Computed values

crystal, space group, case, experiment, theory, result
Ba2LuBiO6, C2/m, -, -, r2SCAN, structural energy difference relative to the R-3 form -0.09 meV per atom
Sr4Ag3Sn, Pmm2, -, -, PBEsol, volume 31 Å³ per atom
Au8AgSn2, C2/m, -, -, r2SCAN, N(E) within ~0.4 eV of EF 0.277 states/eV per atom
CoGe2, Cmce, +3% biaxial strain in the (100) plane, "unstrained CoGe2 (phase not stated): band gap = 0 eV (metallic, no gap)", PBEsol, calculated band gap 0.0 eV
CsMg2Cu2As3, Pmmm, at 0.5 GPa, -, HSE06, N(E) within ~0.2 eV of EF 0.302 states/eV per atom
Si4CN3, Cmmm, -, -, PBEsol, heat of formation 0.2 eV/atom
Mg2HgZnS4, I-42m, -, -, HSE06, lattice parameter a 5.691 Å; length of lattice vector c 11.20 Å; theoretical density 4.055 g/cc; nearest-neighbor distance averaged over all atoms 2.405 Å; shortest Hg–neighbor distance in the first coordination shell 2.565 Å; first-shell Hg bond distance (max.) 2.565 Å
MgSc4Al5, P4/mmm, +3% biaxial strain in the (001) plane, -, HSE06, calculated band gap 0.0 eV
Ge4SeS3, Pm, Pm order with 33% unlike pairs, -, r2SCAN+rVV10, relative energy E_rel (reference: Cm ordering) 0.060 meV per atom
IrCo2AgAl4, R-3m, -, -, MS-B86bl, N(E) within ~0.2 eV of EF 0.698 states/eV per atom
Pb2MoO5, I4mm, -, "Pb2MoO5 (C2/m): volume = 17.19 Å³/atom (293 K, diffraction)", HSE06, volume 20 Å³ per atom
TiNiSi4, F222, -, -, PBEsol, volume 13 Å³ per atom
YNi4Ga2Al, R-3m, -, -, HISS, N(E) within ~0.2 eV of EF 0.294 states/eV per atom
GaAlAs2, C2/m, -, -, r2SCAN, polycrystalline transverse sound velocity 3.143 km/s; θD from elastic constants 362.8 K
Mg6Te5Se, C2/m, -2.4% uniaxial strain along [010], -, HSE06, calculated Eg (direct) 1.312 eV; mh* (harmonic average over directions) 0.331 mₑ; strain energy per atom 4.102 meV per atom; uniaxial stress σ (positive in tension) -2.200 GPa
Co5CuAl4, P4/mmm, at 10 GPa, -, EAM (force field), volume 12 Å³ per atom
Pb3CdS2Se2, R3m, -0.75% biaxial strain in the (11-20) plane, -, PBEsol, volume 25 Å³ per atom
Fe4Pt3Ni2, C2/m, -, -, PBEsol+DMFT, max. long-lived d moment (PM state) 2.407 Bohr magnetons; instantaneous d-shell moment (maximum over sites) 2.706 Bohr magnetons
GdAu2Mg, Fm-3m, -, -, PBEsol, volume 20 Å³ per atom
Cr4Mo3, C2/m, +1.5% biaxial strain in the (001) plane, -, r2SCAN, lattice parameter a 9.082 Å; b lattice parameter 4.271 Å; length of lattice vector c 4.901 Å; theoretical density 8.704 g/cc; nearest-neighbor distance averaged over all atoms 2.555 Å; shortest Mo–neighbor distance in the first coordination shell 2.590 Å
Sr3IrC3P2N, Pm, -, -, SevenNet-l3i5 (machine-learned potential), volume 23 Å³ per atom
La2Ni3MnGe4, P-4m2, -, -, LDA, N(E) within ~0.2 eV of EF 0.623 states/eV per atom; largest on-site spin moment 2.796 Bohr magnetons
Hg3SnSe2Br6, C2/m, -, -, LDA, calculated band gap 1.1 eV
Mg2Zn3O5, Imm2, -3% biaxial strain in the (001) plane, -, MACE-MPA-0 (machine-learned potential), strain energy per atom 8.015 meV per atom; mean biaxial stress (tension positive) -3.560 GPa